DFT-LDA predicts that rhombohedral BiS2Sc3Te4 [R3m, no. 160] has a volume per atom of 26.5 Å³/atom.
r2SCAN meta-GGA predicts that Y2PBi [P4/nmm] has a volume per atom of 30.7 Å³/atom.
r2SCAN meta-GGA gives MgCd2O3 [P-3m1] (-0.75% biaxial strain in the (0001) plane) a volume per atom of 11.8 Å³/atom.
BEEF-vdW predicts that orthorhombic CaSn2Y [Amm2, no. 38] has a volume per atom of 29.2 Å³/atom.
PET-OMat-S (machine-learned potential) gives rhombohedral AgAs3 [R-3m, no. 166] a volume per atom of 20.2 Å³/atom.
HSE06 hybrid DFT predicts that rhombohedral ordered Cd0.75Hg0.25S [R3m, no. 160] has a volume per atom of 25.6 Å³/atom.
PET-OMAD-S (machine-learned potential) gives orthorhombic AgGe3Sr [Fmm2, no. 42] a volume per atom of 21.4 Å³/atom.
When unstrained VRu (Pm-3m) is measured, the volume is 13.37 Å³/atom (diffraction). OFR2 gives B2 VRu [Pm-3m] (+3% uniaxial strain along [111]) a volume per atom of 13.3 Å³/atom.
r2SCAN meta-GGA gives tetragonal ordered InP0.75Sb0.25 [I-42m, no. 121] a volume per atom of 27.9 Å³/atom.
PET-OMat-S (machine-learned potential) predicts that Hg4Se3Te [R3m] has a volume per atom of 32.3 Å³/atom.
Measurements on unstrained Al2O3 (R-3c) find a volume of 8.47 Å³/atom (diffraction). PET-OMat-S (machine-learned potential) predicts that Al2O3 [Cmc21] (+2% biaxial strain in the (001) plane) has a volume per atom of 13.9 Å³/atom.
Experimentally, Ag2GeS3 (Cmc21) has a volume of 22.06 Å³/atom (diffraction). DFT-LDA gives orthorhombic Ag2GeS3 [Cmc2_1, no. 36] a volume per atom of 20.9 Å³/atom.
HSE06 hybrid DFT gives SrFe2C2 [I4/mmm] a volume per atom of 12.6 Å³/atom.
Experimentally, AgAlO2 (P63/mmc) at ambient pressure has a volume of 11.09 Å³/atom (diffraction). DFT (PBEsol) gives delafossite AgAlO2 [R-3m, no. 166] (pressurized to 12 GPa) a volume per atom of 10.3 Å³/atom.
TM gives Sr4O3 [P-43m] a volume per atom of 26.4 Å³/atom.
SCAN gives hexagonal Pd3Pt [P-6m2, no. 187] a volume per atom of 14.8 Å³/atom.